Simulation summary

We ran HSE06 hybrid DFT on BaTiAs2O8 [#147] and found that its computed band-gap energy is 4.72 eV.

We ran DFT (PBEsol) on Ga2Te3 [#109] ((001) plane strained biaxially by +1.5%, remaining dimensions unchanged) (remark: doubtful) and found that its static relative permittivity is 10.7.

When Mg2CaBN3 [#194] is calculated with SevenNet-0 (machine-learned potential), the bulk modulus B0 is 82 GPa.

We ran DFT (PBEsol) on α-BeSO4 (at 1.5 GPa) and found that its a-axis lattice constant is 4.427 Å, its unit-cell parameter c is 6.917 Å, its density is 2.574 g/cc, its ⟨dNN⟩ is 1.504 Å, its shortest center-to-vertex distance in the O coordination polyhedron is 1.481 Å and its maximum first-shell bond length around oxygen is 1.617 Å. Measurements on BeSO4 (I-4) at ambient pressure find a = 4.49, c = 6.9 Å (diffraction). Measurements on BeSO4 (tetragonal, I-4) at ambient pressure find a density of 2.443 g/cm³ (298 K).

When MnCo2Pd [#99] (at 9 GPa) is calculated with DFT (PBEsol), the mean density of states in a window of roughly ±0.2 eV centred on EF is 0.964 states/eV per atom, the average vF is 2.603 10⁵ m/s, the spin polarisation of the electronic states near the Fermi level is -6.67 % and the highest spin moment of any atom is 3.250 Bohr magnetons.

We ran vdW-DF-cx on AlB2N3 [#8] and found that its volume is 8.7 Å^3/atom.

When CaSc2Te3 [P-3m1] is calculated with SevenNet-l3i5 (machine-learned potential), the frequency of the lowest Γ-point optical mode (negative values denote imaginary frequencies) is 65.89 cm^-1.

We ran DFT (PBEsol) on YScAl2N4 [#10] (remark: doubtful) and found that its me* is 0.34 mₑ.

When TiPd2In [#123] is calculated with DFT (PBEsol), the ab-plane ρ × λ is 13.25 10⁻¹⁶ Ω m² and the (ρλ)_c is 29.27 10⁻¹⁶ Ω m².

When BaSrSbCl [#160] is calculated with DFT (PBEsol) (remark: doubtful), the mean electronic dielectric constant ε∞ is 7.239 and the zero-frequency electronic refractive index (directional average) is 2.691.

We ran PET-MAD-S 1.6 (machine-learned potential) on Ta2W4Mo [#166] (uniaxial strain ε = +1.6% along [0001]) and found that its volume is 16.5 Å^3/atom.

When In2Ga5P4As3 [#8] is calculated with r2SCAN meta-GGA, the volume is 22.8 Å^3/atom.